Crystal & Symmetry & System & Functional & Remark & Result & experiment \\
\hline
TlCuO & Pnma & (001) surface & r2SCAN & - & surface energy γ 0.23 J/m2 & - \\
Ac4 C1 I2 Os1 & P-3m1 & spin-orbit: if heavy & Eliashberg theory (on r2SCAN's linear response, with PBEsol's spin-orbit correction) & - & r2SCAN superconducting coherence length in the clean limit, including any spin-orbit correction 808 nm; λ⟨ω²⟩ 120 meV² & - \\
SrAlGeO3(BO3) & P-3 & temperature: 300 & HSE06 & - & κL along the highest-κL direction (BTE, HSE06, 300 K) 10.09 W/m·K; κL,avg (300 K, isotopically pure, BTE, HSE06) 7.87 W/m·K; relative weight of the four-phonon channel in the scattering of phonons that carry heat, from HSE06-based Boltzmann transport at 300 K 5.5 %; thermal-conductivity-weighted median phonon mean free path at 300 K from HSE06 BTE calculations 25.4 nm; lattice thermal conductivity κa at 300 K (Boltzmann transport, HSE06 hybrid functional) 10.09 W/m·K; κL along b at 300 K (BTE, HSE06) 10.09 W/m·K & - \\
WTe2 (tungsten telluride) & P63/mmc & - & G₀W₀@r2SCAN & - & fast impact-ionisation onset E_onset (electrons, G0W0) 3.4 eV; one-shot GW band gap adopted for the impact-ionization rate calculation 0.86 eV; hole energy at the onset of rapid impact ionization from G₀W₀ 3.3 eV; G0W0 electron lifetime at 15 eV above the CBM 0.56 fs & WTe2 (1T' monolayer, Pmn21): band gap 0.06 eV (monolayer, film, doped, ARPES) \\
Ba3 Hf2 K1 Nb2 O12 & P-4m2 & - & r2SCAN & - & compression modulus 179 GPa & - \\
intermetallic Ta2Fe4ZnSn & P4/mmm & - & HSE06 & - & calculated VBM–CBM gap 0.00 eV & - \\
MoReSi2 & P-6m2 & (10-12) surface & r2SCAN & - & surface energy γ 2.41 J/m2 & - \\
YCoC & P42/mmc & - & r2SCAN & - & calculated VBM–CBM gap 0.00 eV & band gap 0 eV (a metal, no gap) \\
La4 O10 & C2/m & - & r2SCAN+rVV10 & - & elastic shear modulus 27 GPa; elastic modulus (E) 75 GPa & - \\
delafossite YCuO2 & R-3m & - & r2SCAN+U & - & total magnetic moment per atom 0.00 μB per atom & - \\
CsCl-type CoAl & - & - & r2SCAN & - & ρ_calc 6.27 g/cm3; E_hull (compound itself excluded from the hull) -98 meV per atom; E_coh per atom 4.70 eV/atom; N(EF) 0.18 per eV per atom & density 6.14 g/cm³ (B2, from lattice parameters) \\
intermetallic OsPtAl2 & P4/mmm & - & r2SCAN & - & V/N 13.7 A^3/atom & - \\
K3V5O14 & P-1 & - & r2SCAN & - & compression modulus 16 GPa & - \\
SrTiN2 (strontium titanium nitride) & P4/nmm & - & TASK & - & TASK-calculated energy separation between the lowest direct gap and the fundamental gap 0.00 eV & - \\
Ga1 H1 O2 & R3m & - & r2SCAN & - & elastic shear modulus 50 GPa; elastic modulus (E) 132 GPa & - \\
F10 H5 Li4 Mg4 Rb3 & Cmmm & start: r²SCAN & GW (G₀W₀@r2SCAN) & - & calculated VBM–CBM gap 9.62 eV & - \\
S2 Se1 Y2 & P-3m1 & carriers: holes & a thermal average over PBEsol's bands (fitted to HSE06's) & - & HSE06 hole conductivity mass m*_cond 0.440 m₀ & - \\
Hf2NiPdGe2 (hafnium nickel palladium germanide) & P-4m2 & (001) facet, no spin & r2SCAN & may be polar & surface energy γ 1.79 J/m2 & - \\
ZnBe26O27 (zinc beryllium oxide) & F-43m & temperature: 300 & r2SCAN & - & phonon thermal conductivity along the c axis at 300 K from r2SCAN Boltzmann transport calculations 84.39 W/m·K & - \\
ordered MgSe0.5S0.5 & P-4m2 & temperature: 300 & r2SCAN & - & maximum directional lattice thermal conductivity at 300 K from the Boltzmann transport equation with r2SCAN 22.37 W/m·K; directionally averaged lattice thermal conductivity κl at 300 K for a monoisotopic composition (Peierls–Boltzmann equation, r2SCAN) 22.33 W/m·K; Γ_4ph/Γ_total of heat-carrying phonons at 300 K (r2SCAN, BTE) 10.6 %; phonon mean free path at which the normalized cumulative κL reaches 0.5 (BTE with r2SCAN, T = 300 K) 102.9 nm; BTE-calculated LTC along the a axis at 300 K using r2SCAN 22.37 W/m·K; κ_lat,b (300 K, BTE, r2SCAN) 22.37 W/m·K & - \\
Al1 O6 Sc1 Te1 & P42nm & gap: HSE06, wavelength: 589, thickness: 500 & HSE06 (with r2SCAN's spin-orbit coupling added) & - & calculated Eg^SOC 4.29 eV; calculated offset of the smallest direct gap above the band gap in the presence of spin-orbit interaction 0.00 eV & - \\
Ti2Ta2Ga5Sb3 (titanium tantalum gallium antimonide) & P2 & (010) facet & r2SCAN+rVV10 & - & surface energy γ 1.35 J/m2 & - \\
Bi4Ti3O12 (bismuth titanium oxide) & Aea2 & - & r2SCANh & - & calculated smallest direct gap 3.85 eV; calculated Eg^SOC 3.43 eV; ρ_calc 7.99 g/cm3; E_hull (compound itself excluded from the hull) -13 meV per atom & band gap 3.33 eV (orthorhombic layered perovskite (Aurivillius), powder, UV-vis diffuse reflectance spectroscopy), density 7.85 g/cm³ (orthorhombic) \\
B2 Cs1 Hf1 O9 Rb1 W1 & P21 & - & r2SCAN, of the electrons alone, at long wavelengths & - & linear birefringence 0.018; n 1.620 & - \\